Computed values

Within GW (G₀W₀@PBE), tetragonal BaTiO3 (at 2 GPa) is found to have a computed VBM–CBM gap of 3.27 eV. When BaTiO3 (P4mm) at ambient pressure is measured, the band gap is 3.4 eV (bulk).
PbHg5S3Se3 in Cm was studied in r2SCAN0, where its computed VBM–CBM gap equals 1.31 eV.
A nanosheet of WS2 (+1% biaxial strain in its plane) was studied in GGA-PBE, where its computed VBM–CBM gap equals 1.61 eV.
Within HSE06 hybrid DFT, Na2Se in P63/mmc (on the lattice of Na2S) is found to have a computed VBM–CBM gap of 2.44 eV.
Within SCAN, SnOS in P213 is found to have a computed VBM–CBM gap of 0.53 eV.
YScAlN3 in I4mm was studied in DFT-LDA, where its computed VBM–CBM gap equals 0.17 eV.
A nanosheet of HfS2 (+4% uniaxial strain along a shortest lattice vector) was studied in GGA-PBEsol (remark: doubtful), where its computed VBM–CBM gap equals 1.17 eV.
Within PBE0@PBE, InGaN2 in P3m1 (-1% uniaxial strain along [11-20]) is found to have a computed VBM–CBM gap of 1.93 eV. In the lab, In0.5Ga0.5N (alloy, wurtzite, P63mc) shows a band gap of 1.75 eV (film, 295 K, optical absorption).
Within HSE06@PBE, In2GaAlP2As2 in Cm is found to have a computed VBM–CBM gap of 1.28 eV.
A nanosheet of Bi2Te3 was studied in HSE06 hybrid DFT, where its computed VBM–CBM gap equals 1.49 eV.
TiO2 in Pnma (+2% biaxial strain in the (010) plane) was studied in revTPSS, where its computed VBM–CBM gap equals 3.05 eV. Experiment gives unstrained TiO2 (phase not stated) a band gap of 3.3 eV.
Within r2SCAN+rVV10, NaCsSe in P4/nmm is found to have a computed VBM–CBM gap of 1.84 eV.